Computed values

Ga2Se2Te in I41md, Sb substituting for Se, 1 in 12 by r2SCAN+D4 (remark: doubtful: it includes the strain energy of another functional's geometry) -> substitutional energy 2.01 eV
Al2Ru (0 1 0) in Fddd, No. 70, 10.0 Å film by LDA -> calculated band gap 0.00 eV; vs experiment: bulk Al2Ru (Fddd): band gap = 0.3 eV (polycrystal, 95% dense, Arrhenius fit of resistivity above 500 K)
Si2Se, two-dimensional (2D) nanosheet by PBEsol -> E_vac − E_F 4.69 eV
MoWGeSi3 in P4/mmm, No. 123, neutral Si vacancy (next to 4 Ge, 1 Mo, 1 Si and 4 W), 48-atom cell by r2SCAN -> mean radial displacement of the defect's first coordination shell (positive outward) -0.033 Å, displacement d_max of the most displaced host atom 0.193 Å
Co2ZrP2 (11-20) in P-3m1, No. 164, 3.6 Å film by r2SCAN -> DOS near E_F (about ±0.2 eV) 1.089 states/eV per atom
AuCu2Zn, (100) film, about 8 Å thick, with Hg for the outermost Au by PBEsol -> average distance from each atom to its closest neighbor 2.598 Å, thickness d from the bottommost to the topmost atom 6.174 Å, distance from a substituted site to the nearest host atom in the film 2.709 Å
VAgK2Se4 in Fddd, No. 70, Se-site As, 1 in 16 by r2SCAN (remark: doubtful) -> calculated widest band gap in the vicinity of the Fermi level 0.561 eV
Ta2Ba4O9 in P63/m, No. 176, Ba-site Bi (site 3 of 3), 1 in 8 by SCAN (remark: doubtful: it includes the strain energy of another functional's geometry) -> substitutional energy 6.13 eV
Sn3GaPt4Ca2 in P-4m2, No. 115, neutral Ca vacancy, 30-atom cell, from the pure elements by PET-OMat-S (machine-learned potential) -> formation energy 2.85 eV
Ru5CoTiTa in Pm, No. 6 by r2SCAN -> mean atomic volume 13.9 Å^3/atom
ZrTiPt2Si2 in Pmc21, Zn substituting for Pt (next to 2 Pt, 4 Si, 4 Ti and 2 Zr), 1 in 8 by PBEsol -> DOS near E_F (about ±0.4 eV) 0.443 states/eV per atom
GaIn6PAs6 in Cm, No. 8 by r2SCAN -> cell length a 7.374 Å, unit-cell parameter b 4.256 Å, lattice constant c 24.48 Å
GaPd14V in P4/mmm, No. 123, neutral Ga on the Pd site (site 5 of 5), 32-atom cell by WC -> DOS near E_F (about ±0.4 eV) 0.974 states/eV per atom
SnPd2Er, thin film exposing the (110) face, about 9 Å thick by PBEsol -> maximum spin magnetic moment on a single atom 2.553 μ_B
Zr3C2O in C2/m, No. 12, O-site N, 1 in 6 by r2SCAN -> substitutional energy 1.87 eV
Cu3VS2Te2 in Cmm2, neutral V-on-Te antisite, 32-atom cell by AM05 -> total spin magnetic moment of the cell 5.001 μ_B, maximum spin magnetic moment on a single atom 2.933 μ_B
Au2Sr3Ba2O8 in Fmm2, No. 42 by PBEsol+D3(BJ) (remark: doubtful: it includes the strain energy of another functional's geometry) -> E_mix (ref. Ba5Au2O8 and Sr5Au2O8, both I4/mmm) -0.240 meV atom⁻¹
PtSn2S3Se3 in P3m1, No. 156, Sn-site Sb (site 2 of 2), 1 in 8 by PBEsol (remark: doubtful: the moment doesn't fit the electron count, so bands are partly filled on this k-mesh) -> total spin magnetic moment of the cell 0.555 μ_B, maximum spin magnetic moment on a single atom 0.085 μ_B
Ba3Pd3Ga2SiGe6 in Fmm2 by PET-OMAD-S (machine-learned potential) -> E_form -0.61 eV per atom
Cu2HoSi2 in I4/mmm, No. 139, neutral Ho vacancy, 25-atom cell by MS-B86bl -> DOS near E_F (about ±0.4 eV) 0.601 states/eV per atom, DOS spin polarization near E_F -54.16 %, total spin magnetic moment of the cell 15.51 μ_B, maximum spin magnetic moment on a single atom 3.849 μ_B
Pt3VS8 in P-3m1, No. 164, Pt-site Bi (site 1 of 2), 1 in 9 by r2SCAN+rVV10 (remark: doubtful) -> total spin magnetic moment of the cell 3.999 μ_B
AuTi2 (0 0 1) in I4/mmm, No. 139, 11.1 Å film by HSE06 -> calculated band gap 0.00 eV
CaOF in C2/m, No. 12, O-site N, 1 in 8 by r2SCAN -> total spin magnetic moment of the cell 1 μ_B, maximum spin magnetic moment on a single atom 0.393 μ_B
Ru2Ca2O7 in I41/amd, No. 141, Ru-site Pb, 1 in 8 by PBEsol -> substitutional energy 1.66 eV
Ni3Fe2Hf in Imm2, No. 44 by HSE06 -> DOS near E_F (about ±0.4 eV) 0.439 states/eV per atom, DOS spin polarization near E_F -18.48 %, maximum spin magnetic moment on a single atom 3.143 μ_B, E_mix (ref. HfFe5 and HfNi5, both F-43m) 24.74 meV atom⁻¹
Al3CuNi2 in P21/m, No. 11, neutral Ni vacancy (site 1 of 2), 24-atom cell, from the pure elements by PBEsol -> formation energy 1.35 eV
ZrRhCuSi2 in I-4m2, Zn substituting for Cu, 1 in 5 by r2SCAN+D3(BJ)-ATM+SOC -> DOS near E_F (about ±0.4 eV) 0.388 states/eV per atom
Ir2Fe2O7 in Fd-3m, No. 227 by r2SCAN (remark: not the ground state) -> calculated band gap 0.00 eV
In2Al3P3Sb2 in R3m, (11-20) surface, 6.2 Å film by r2SCAN+D4 (remark: doubtful: it includes the strain energy of another functional's geometry) -> surface energy per unit area 0.72 J/m²
Sn2Er2O7 in Fd-3m, No. 227 by AK13 -> maximum spin magnetic moment on a single atom 2.878 μ_B
SrSi2-type BaSi2, Ba-site Zr, 1 in 8 by r2SCAN -> substitutional energy 2.19 eV
AlFe2Zr in Immm, No. 71 by HSE06 -> calculated band gap 0.00 eV